NbYMn2O6 [Cc, #9] | TPSS | net magnetic moment: 1.00 μB/atom
ordered AlP0.5Sb0.5 [R3m, #160] | r²SCAN | calculated band gap: 0.82 eV
AgO4I [I-42m, #121] | revPBE+D3(BJ) | volume: 16.6 Å³/atom; vs expt.: AgO4I (I41/a): volume = 14.51 Å³/atom (diffraction)
CoNi3Si8 [Cmmm], -3% uniaxial strain along [001] | PBE | density of states within about 0.4 eV of the Fermi level: 0.225 states/eV per atom | energy relative to the unstrained cell: 7.054 meV/atom | uniaxial stress, positive in tension: -5.067 GPa
ordered Hf0.5Ti0.5N [P-6m2, #187] | SCAN (remark: doubtful) | mean Fermi velocity: 4.235 10⁵ m/s
CoLaO2Te [Pmm2, #25] | PBE | volume: 19.2 Å³/atom
C15 Bi2K, (001)-plane biaxial strain: +1.2% | PET-MAD-S 1.6 (machine-learned potential) | energy relative to the unstrained cell: 1.409 meV/atom | mean in-plane stress, positive in tension: 0.517 GPa
MoLa2N2O2 [P-6m2, #187] | MACE-MPA-0 (machine-learned potential) | lowest optical phonon at the zone centre (negative if imaginary): 11.18 cm⁻¹
CdCaAsI [Pmm2, #25] | PBEsol (remark: without LO-TO splitting) | highest zone-center phonon frequency: 238 cm-1
ordered AlTe0.25Se0.5S0.25 [P3m1, #156] | HSE06@PBE | calculated smallest direct gap: 1.982 eV
In3Ga2AlSb6 [Cm] | PBEsol | formation energy: -0.07 eV/atom
BaMgSeTe [R3m] | HSE06 | calculated smallest direct gap: 2.486 eV
GeHfO4 [F-43m, #216] | r²SCAN (remark: doubtful: it includes the strain energy of another functional's geometry) | formation energy: -2.64 eV/atom
Sn2Si [Imma, #74], under uniaxial strain of +1% in the [010] direction, other dimensions fixed | r²SCAN | mean distance to the nearest neighbour: 2.643 Å | shortest distance from Sn to its first shell of neighbours: 2.647 Å | longest distance from Sn to its first shell of neighbours: 2.792 Å
wurtzite aluminum phosphide | rev-vdW-DF2 | elastic constant C13: 39.76 GPa | elastic constant C33: 174.7 GPa | elastic constant C44: 37.97 GPa | Poisson's ratio (Hill average): 0.264 | Vickers hardness (empirical estimate): 7.046 GPa | longitudinal speed of sound in a polycrystal: 7.933 km/s; vs expt.: AlP (zincblende, F-43m): Vickers hardness = 9.4 GPa
PtZrS2Se2, nanosheet, uniaxial strain of +3% in the sheet plane, transverse to the shortest primitive vector, no Poisson relaxation | HSE06@PBE (remark: doubtful) | electron affinity: 4.67 eV